First-principles data

crystal & symmetry & system & functional & result & observed \\
\hline
Cs2AgBiCl6 double perovskite & Fm-3m & - & r2SCAN+rVV10 & formation energy from the elements -1.65 eV/atom & - \\
Li2CoBr4 & Cmmm & - & r2SCAN+U & current spin polarization along the optimal direction 0.0 %; largest altermagnetic band splitting 0.00 eV; average AM spin splitting 0.000 eV & - \\
NaNiCoF6 & Pc & - & r²SCAN & formation energy from the elements -2.38 eV/atom & - \\
Ce3V2N7 & I4/mmm & - & r²SCAN & total magnetic moment per atom 0.00 Bohr magnetons per atom & - \\
rhombohedral Th2Fe7 & R-3m & - & r²SCAN & site magnetic moment (max.) 2.72 μB; net magnetization 1.26 T; abs(P(E_F)) 43 % & Th2Fe7 (Ce2Ni7 type, P63/mmc): saturation moment per atom = 1.07 μB (0 K) \\
CuMn2Cr2O8 & C2/m & - & r²SCAN & calculated VBM–CBM gap 0.89 eV & - \\
BaCrO2 & Cmcm & - & r2SCAN+U+rVV10 & total magnetic moment per atom 0.00 Bohr magnetons per atom & - \\
Ba3BeO3Te & R-3c & - & PBE & calculated minimum direct energy gap 2.47 eV & - \\
MgIn2S4 & Fd-3m & - & PBE & crystal density 3.93 g/cm³; energy relative to competing phases 11 meV per atom; crystal binding energy relative to isolated atoms 3.45 eV/atom & density = 4.132 g/cm³ (spinel, X-ray density) \\
ZrNbGe & P4/nmm & - & r²SCAN & total magnetic moment per atom 0.00 Bohr magnetons per atom & - \\
ThMn4Al8 & I4/mmm & - & r²SCAN & site magnetic moment (max.) 2.93 μB; net magnetization 0.00 T; abs(P(E_F)) 0.0 %; energy advantage of parallel spin alignment over the best alternative arrangement -8 meV per magnetic atom & - \\
CaTl3 & Pm-3m & - & r²SCAN & volume 28.1 Å³ per atom & volume = 27.54 Å³/atom (diffraction) \\
InTaS2 & P-6m2 & - & r2SCAN+rVV10 & crystal density 7.29 g/cm³; energy relative to competing phases -42 meV per atom; crystal binding energy relative to isolated atoms 5.31 eV/atom; DOS at the Fermi level 0.33 per eV per atom & - \\
Li2Ca3Si2B12 & I4/mmm & - & r²SCAN & volume 12.5 Å³ per atom & - \\
K2CoO2 & P21/c & - & r²SCAN & site magnetic moment (max.) 2.13 μB; net magnetization 0.00 T; energy advantage of parallel spin alignment over the best alternative arrangement -150 meV per magnetic atom & - \\
TiNi3 & I4/mmm & - & r²SCAN & formation energy from the elements -0.40 eV/atom & TiNi3 (P63/mmc): formation enthalpy = -140.16 kJ/mol (298 K) \\
PaPt2Sn2 & P21/m & NSP calculation & r²SCAN & crystal density 12.83 g/cm³; crystal binding energy relative to isolated atoms 5.48 eV/atom; DOS at the Fermi level 0.61 per eV per atom & - \\
Y2OS2 & P21/c & - & PBE & total magnetic moment per atom 0.00 Bohr magnetons per atom & - \\
TbCuAs2 & P4/nmm & - & r²SCAN & formation energy from the elements -0.96 eV/atom & - \\
LiTlO2 & I41/amd & compare: structure & BEEF-vdW & DFT formation energy E_form (BEEF-vdW) -1.091 eV/atom; BEEF-vdW ensemble spread in E_form 0.197 eV/atom; uncertainty in the energy above the trial's reported lower-energy polymorph 37 meV per atom; ensemble fraction with E < E(lower structure reported in the trial) 7 % & - \\
Sr2Fe2O5 & I4/mmm & - & r2SCAN+rVV10 & volume 13.1 Å³ per atom & Sr2Fe2O5 (Ima2): volume = 13.57 Å³/atom (diffraction) \\
Na2ZnSiO4 & Pc & - & the RPA on the volume (on PBEsol's orbitals) & volume in the random-phase approximation 12.63 Å³ per atom & volume = 12.51 Å³/atom (diffraction) \\
Cd3SeO6 & R3 & - & r²SCAN & volume 12.0 Å³ per atom & - \\
LaBiO2Cl2 & Pmma & - & r2SCANh & formation energy from the elements -2.49 eV/atom & - \\
NaHgVO4 & Cmcm & - & r²SCAN & shear modulus G 28 GPa; tensile modulus 74 GPa & - \\
Sr2MnCrO6 & I4/mmm & - & r2SCAN+U & total magnetic moment per atom 0.10 Bohr magnetons per atom & - \\
Mn2CoSb & Imm2 & - & r²SCAN & formation energy from the elements 0.00 eV/atom & - \\
SiICl2 & C2/m & - & HSE06 & calculated minimum direct energy gap 4.78 eV & - \\
Na2CoO3 & Cmc21 & - & HSE06 & formation energy from the elements -1.32 eV/atom & - \\
Rb3Sb2Br9 & P-3m1 & - & PBE & formation energy from the elements -1.16 eV/atom & - \\
Cd3Mn5O12 & P1 & - & PBE & formation energy from the elements -1.48 eV/atom & - \\
Na5Sm2NbO8 & C2/m & - & HSE06 & crystal density 4.83 g/cm³ & - \\